Simulation summary

Formula; Symmetry; Case; Functional; Remark; Result; experimental value
WNb3S8; R3m, no. 160; -; r²SCAN+D3(BJ); -; "density ρ 5.248 g/cc; nearest-neighbor distance averaged over all atoms 2.429 Å; lattice parameter a 6.588 Å; c-axis lattice parameter 18.16 Å; mean bond length between the W site and its 6 nearest neighbours 2.420 Å"; -
MgAl2Te4; R-3m; -; rev-vdW-DF2; -; "density ρ 4.460 g/cc; nearest-neighbor distance averaged over all atoms 2.646 Å; lattice parameter a 4.244 Å; c-axis lattice parameter 42.15 Å; d_avg (Te site to first-shell neighbours) 2.683 Å"; -
Sb2S3; P-3m1, no. 164; -; HSE06+D3; -; "density ρ 4.551 g/cc; nearest-neighbor distance averaged over all atoms 2.688 Å; lattice parameter a 3.869 Å; c-axis lattice parameter 9.564 Å; d_avg (S site to first-shell neighbours) 2.755 Å"; Sb2S3 (stibnite, Pnma): density 4.6276 g/cm³ (298 K, X-ray diffraction)
GaScO3; Pcca, no. 54; -; DFT-r2SCAN; -; "density ρ 4.659 g/cc; nearest-neighbor distance averaged over all atoms 1.863 Å; lattice parameter a 5.127 Å; lattice parameter b 4.934 Å; c-axis lattice parameter 9.168 Å; mean bond length between the Sc site and its 4 nearest neighbours 2.059 Å"; -
AlCd2CuS4; I-4, no. 82; -; DFT-HSE06; -; "density ρ 4.222 g/cc; nearest-neighbor distance averaged over all atoms 2.346 Å; lattice parameter a 5.616 Å; c-axis lattice parameter 11.06 Å; mean bond length between the Cd site and its 4 nearest neighbours 2.544 Å"; -
YPd; Cmcm; -; DFT-r2SCAN; -; "density ρ 7.275 g/cc; nearest-neighbor distance averaged over all atoms 2.912 Å; lattice parameter a 3.711 Å; lattice parameter b 10.51 Å; c-axis lattice parameter 4.571 Å; mean bond length between the Pd site and its 2 nearest neighbours 2.907 Å"; -
InNaS; Cmcm, no. 63; -; DFT-r2SCAN; -; "density ρ 3.751 g/cc; nearest-neighbor distance averaged over all atoms 2.654 Å; lattice parameter a 3.909 Å; lattice parameter b 14.16 Å; c-axis lattice parameter 5.435 Å; mean bond length between the Na site and its 4 nearest neighbours 2.802 Å"; -
Co4FeGe3; P4/mmm, no. 123; -; DFT-PBEsol; doubtful; density ρ 9.045 g/cc; -
HgI2Br; P1, no. 1; -; HSE06+D3; -; "density ρ 5.316 g/cc; nearest-neighbor distance averaged over all atoms 2.564 Å; lattice parameter a 7.248 Å; lattice parameter b 7.250 Å; c-axis lattice parameter 7.969 Å; mean nearest-neighbour distance of Br 2.462 Å"; -
GaHf2C; R3m, no. 160; -; DFT-r2SCAN; -; "density ρ 11.20 g/cc; nearest-neighbor distance averaged over all atoms 2.428 Å; lattice parameter a 3.265 Å; c-axis lattice parameter 21.13 Å; closest interatomic contact involving gallium 2.949 Å"; -
HgCs2Se2; I4/mmm, no. 139; -; DFT-PBEsol; -; "density ρ 4.485 g/cc; nearest-neighbor distance averaged over all atoms 2.862 Å; lattice parameter a 5.176 Å; c-axis lattice parameter 17.26 Å; mean bond length between the Cs site and its 5 nearest neighbours 3.638 Å"; -
K2FBr; R-3m; -; DFT-HSE06; -; "density ρ 2.706 g/cc; nearest-neighbor distance averaged over all atoms 2.920 Å; lattice parameter a 4.209 Å; c-axis lattice parameter 21.25 Å; mean bond length between the K site and its 3 nearest neighbours 2.821 Å"; -
BiCd2SbO6; R-3, no. 148; -; DFT-r2SCAN; -; "density ρ 7.597 g/cc; nearest-neighbor distance averaged over all atoms 2.079 Å; lattice parameter a 5.613 Å; c-axis lattice parameter 15.66 Å; mean bond length between the Cd site and its 3 nearest neighbours 2.200 Å"; -
SrNiCu2; R3m; -; DFT-r2SCAN; -; "density ρ 5.958 g/cc; nearest-neighbor distance averaged over all atoms 2.520 Å; lattice parameter a 4.135 Å; c-axis lattice parameter 15.44 Å; mean bond length between the Sr site and its 2 nearest neighbours 2.875 Å"; -
ordered Cs0.5Rb0.5K0.75Na0.25S; Fmm2, no. 42; -; DFT-r2SCAN; -; "density ρ 2.892 g/cc; nearest-neighbor distance averaged over all atoms 3.127 Å; lattice parameter a 10.06 Å; lattice parameter b 10.07 Å; c-axis lattice parameter 15.98 Å; mean separation ⟨d⟩ between sodium and its 4 closest neighbors 2.953 Å"; -
PbSi3; Fmm2, no. 42; -; DFT-r2SCAN; -; "density ρ 4.709 g/cc; nearest-neighbor distance averaged over all atoms 2.428 Å; lattice parameter a 4.060 Å; lattice parameter b 9.721 Å; c-axis lattice parameter 10.42 Å; mean bond length between the Pb site and its 4 nearest neighbours 2.661 Å"; -
Zn4PbSSe4; I-4m2, no. 119; -; DFT-HSE06; -; "density ρ 5.393 g/cc; nearest-neighbor distance averaged over all atoms 2.496 Å; lattice parameter a 4.073 Å; c-axis lattice parameter 30.32 Å; mean bond length between the Pb site and its 4 nearest neighbours 2.927 Å"; -
In2ZnSe4; R3m, no. 160; -; r²SCAN+D3(BJ); -; "density ρ 5.557 g/cc; nearest-neighbor distance averaged over all atoms 2.557 Å; lattice parameter a 4.038 Å; c-axis lattice parameter 38.79 Å; d_avg (Se site to first-shell neighbours) 2.630 Å"; In2ZnSe4 (defect chalcopyrite, I-4): density 5.44 g/cm³
K2PbO3; Cmc21; -; DFT-PBEsol; -; "density ρ 5.012 g/cc; nearest-neighbor distance averaged over all atoms 2.289 Å; lattice parameter a 10.63 Å; lattice parameter b 6.933 Å; c-axis lattice parameter 5.998 Å; mean bond length between the K site and its 6 nearest neighbours 2.819 Å"; a = 10.64, b = 7.09, c = 5.98 Å (on the paper's own axes)
In2MgCl4; C2/m, no. 12; -; DFT-r2SCAN; -; "density ρ 3.402 g/cc; nearest-neighbor distance averaged over all atoms 2.618 Å; lattice parameter a 12.87 Å; lattice parameter b 3.742 Å; c-axis lattice parameter 8.361 Å; conventional unit-cell parameter β 106.3 °"; -
cubic CrBaO3; -; -; DFT-r2SCAN; not the ground state; "density ρ 6.560 g/cc; nearest-neighbor distance averaged over all atoms 2.120 Å; lattice parameter a 3.916 Å; mean bond length between the Cr site and its 6 nearest neighbours 1.958 Å"; -
BaPbO3; R-3; -; DFT-r2SCAN; -; "density ρ 7.455 g/cc; nearest-neighbor distance averaged over all atoms 2.262 Å; lattice parameter a 5.929 Å; c-axis lattice parameter 17.23 Å; mean separation ⟨d⟩ between lead and its 6 closest neighbors 2.208 Å"; BaPbO3 (perovskite type): density 8.352 g/cm³ (X-ray cell volume)
Zn5Ni4Pd; P4/mmm, no. 123; -; DFT-r2SCAN; -; "density ρ 9.209 g/cc; nearest-neighbor distance averaged over all atoms 2.495 Å; lattice parameter a 2.764 Å; c-axis lattice parameter 15.77 Å; mean bond length between the Pd site and its 8 nearest neighbours 2.638 Å"; -
WTe2; R3m, no. 160; -; r²SCAN+rVV10; -; "density ρ 9.381 g/cc; nearest-neighbor distance averaged over all atoms 2.723 Å; lattice parameter a 3.543 Å; c-axis lattice parameter 21.45 Å; mean bond length between the Te site and its 3 nearest neighbours 2.723 Å"; WTe2 (Pmn21): density 9.4 g/cm³
SnHf3S8; P-3m1, no. 164; -; r²SCAN+D3(BJ); -; "density ρ 5.559 g/cc; nearest-neighbor distance averaged over all atoms 2.549 Å; lattice parameter a 7.292 Å; c-axis lattice parameter 5.908 Å; mean separation ⟨d⟩ between hafnium and its 6 closest neighbors 2.548 Å; mean separation ⟨d⟩ between tin and its 6 closest neighbors 2.567 Å"; -
GaCsH4; F-43m, no. 216; -; DFT-r2SCAN; -; "density ρ 2.793 g/cc; nearest-neighbor distance averaged over all atoms 1.870 Å; lattice parameter a 7.892 Å; mean bond length between the Ga site and its 4 nearest neighbours 1.585 Å"; -
Zn2MgCl6; C2/m, no. 12; -; r²SCAN+D3(BJ); -; "density ρ 3.174 g/cc; nearest-neighbor distance averaged over all atoms 2.459 Å; lattice parameter a 15.54 Å; lattice parameter b 3.565 Å; c-axis lattice parameter 7.140 Å; conventional unit-cell parameter β 103.4 °"; -
LiLaSe2; R-3m; -; DFT-HSE06; -; "density ρ 4.886 g/cc; nearest-neighbor distance averaged over all atoms 2.942 Å; lattice parameter a 4.286 Å; c-axis lattice parameter 19.47 Å; mean bond length between the Se site and its 6 nearest neighbours 2.960 Å"; -
RbSe; Immm, no. 71; -; DFT-r2SCAN; -; "density ρ 3.216 g/cc; nearest-neighbor distance averaged over all atoms 2.950 Å; lattice parameter a 5.210 Å; lattice parameter b 7.077 Å; c-axis lattice parameter 9.212 Å; mean bond length between the Rb site and its 11 nearest neighbours 3.884 Å"; -
AlSc2C MAX phase; -; -; DFT-r2SCAN; -; "density ρ 3.038 g/cc; nearest-neighbor distance averaged over all atoms 2.490 Å; lattice parameter a 3.289 Å; c-axis lattice parameter 15.04 Å; mean bond length between the C site and its 6 nearest neighbours 2.267 Å"; -
Mg6GeO8; Fm-3m, no. 225; (001) plane strained biaxially by -3%; DFT-r2SCAN; -; "density ρ 4.083 g/cc; nearest-neighbor distance averaged over all atoms 1.969 Å; shortest center-to-vertex distance in the O coordination polyhedron 1.887 Å; distance from oxygen to the furthest atom in its first coordination sphere 2.142 Å; strain component in the direction normal to (001) 2.116 %"; -
Al3GaO4; P1; -; DFT-r2SCAN; -; "density ρ 3.013 g/cc; nearest-neighbor distance averaged over all atoms 1.805 Å; lattice parameter a 5.004 Å; lattice parameter b 5.006 Å; c-axis lattice parameter 5.650 Å; mean separation ⟨d⟩ between gallium and its 3 closest neighbors 1.938 Å"; -